DFT results

According to HSE, MnP-type MoAs (Pnma) (-0.75% uniaxial strain along [010]) has an atomic volume of 16 Å3/atom. According to r²SCAN, BaLa2CaS5 (I4/mcm) has an atomic volume of 27 Å3/atom. According to HSE, the cadmium iron mercury telluride Cd2FeHgTe4 (Pmm2) has an atomic volume of 34 Å3/atom. At the HSE level, the cesium rubidium palladium hydride CsRb3Pd2H8 (P-4) (at 4 GPa) shows an atomic volume of 18 Å3/atom. According to GGA-PBEsol, low-cristobalite AlPO4 has an atomic volume of 15 Å3/atom. In the lab, AlPO4 (P3121) shows a volume of 12.86 Å³/atom (diffraction). According to GGA-PBEsol, the hafnium niobium fluoride HfNbF6 (Fm-3m) (-1% biaxial strain in the (111) plane) has an atomic volume of 17 Å3/atom. According to SCAN+rVV10, the hafnium titanium carbide HfTiC (P4/nmm) has an atomic volume of 13 Å3/atom. According to PET-OMat-S (machine-learned potential), the europium ruthenium antimonide EuRu4Sb12 (Im-3) has an atomic volume of 24 Å3/atom. At the GGA-PBEsol level, rock-salt ScN (-0.75% biaxial strain in the (110) plane) shows an atomic volume of 11 Å3/atom. In experiments on unstrained ScN (Fm-3m), the volume is 11.39 Å³/atom (diffraction). At the PET-OMat-S (machine-learned potential) level, the Rh-Ag-Cu compound RhAgCu6 (Pmm2) shows an atomic volume of 13 Å3/atom. According to r²SCAN+rVV10, ordered Hf0.5Zr0.5Se5 (Amm2) has an atomic volume of 26 Å3/atom. According to PET-OMat-S (machine-learned potential), Sn5Ge10Pb (P3m1) (-1% biaxial strain in the (0001) plane) has an atomic volume of 29 Å3/atom. According to rev-vdW-DF2, MoW2Se4Te2 (P3m1) (+1.5% biaxial strain in the (0001) plane) has an atomic volume of 23 Å3/atom. At the GGA-PBEsol level, the Cu-Rh-Al compound CuRh5Al9 (R3) (at 3 GPa) shows an atomic volume of 15 Å3/atom. At the r²SCAN level, the Rh-Cu-Al compound RhCuAl6 (P-6m2) shows an atomic volume of 15 Å3/atom. According to rev-vdW-DF2, the gold chloride AuCl3 (P2_1/c) has an atomic volume of 26 Å3/atom. As measured, AuCl3 (P21/c) has a volume of 26.81 Å³/atom (diffraction). According to GGA-PBEsol, Mg3BN3 (P4/mmm) (+1% biaxial strain in the (001) plane) has an atomic volume of 11 Å3/atom. As measured, unstrained Mg3BN3 (P63/mmc) has a volume of 12.46 Å³/atom (diffraction). At the r²SCAN level, the chromium silver selenide Cr3AgSe8 (C2/m) (no spin) shows an atomic volume of 24 Å3/atom. According to MACE-MPA-0 (machine-learned potential), Zr2Co2Ni (Immm) (-1.6% biaxial strain in the (001) plane) has an atomic volume of 15 Å3/atom. At the r²SCAN level, rutile VO2 (P42/mnm) (+1.5% uniaxial strain along [110]) shows an atomic volume of 10 Å3/atom. Experimentally, unstrained VO2 (P42/mnm) has a volume of 9.77 Å³/atom (diffraction). According to GFN1-xTB (tight binding), the indium gallium aluminum arsenide InGa2Al3As6 (R3) has an atomic volume of 23 Å3/atom. At the OFR2 level, the tungsten arsenide WAs2 (Cmc2_1) shows an atomic volume of 17 Å3/atom. According to MACE-MPA-0 (machine-learned potential), Hf3Ta2Co2 (C2/m) (at 8 GPa) has an atomic volume of 17 Å3/atom. According to GGA-PBEsol, CuInSe2 (R-3m) has an atomic volume of 20 Å3/atom. Measurements on CuInSe2 (I-42d) find a volume of 24.29 Å³/atom (diffraction). At the r²SCAN level, SnMg2SiAs4 (I-4) (+2% biaxial strain in the (100) plane) shows an atomic volume of 26 Å3/atom. At the HSE06+D3(BJ) level, C5H5Br2N (Pca2_1) (at 6 GPa) shows an atomic volume of 10 Å3/atom. Experiment gives C5H5Br2N (Pca21) at ambient pressure a volume of 13.58 Å³/atom (297 K, diffraction). At the HISS level, the Mg-Ag-Cd compound Mg5Ag6Cd (Immm) shows an atomic volume of 19 Å3/atom. At the rigid-ion Morse (force field) level, the lithium chromium oxide LiCrO2 (C2/m) (remark: doubtful: it relaxed to a cell whose proportions differ from the given one's by over 8%) shows an atomic volume of 9 Å3/atom. When LiCrO2 (R-3m) is measured, the volume is 8.76 Å³/atom (diffraction). According to BEEF-vdW, the Hf-Pt compound HfPt8 (I4/mmm) has an atomic volume of 16 Å3/atom. At the GGA-PBEsol level, GaAlHgSe2Te2 (C2) shows an atomic volume of 29 Å3/atom. At the r²SCAN level, the lithium aluminum tantalum oxide LiAl2TaO6 (R-3) shows an atomic volume of 10 Å3/atom. According to MACE-MPA-0 (machine-learned potential), the copper bismuth sulfide Cu3BiS4 (I-42m) has an atomic volume of 21 Å3/atom.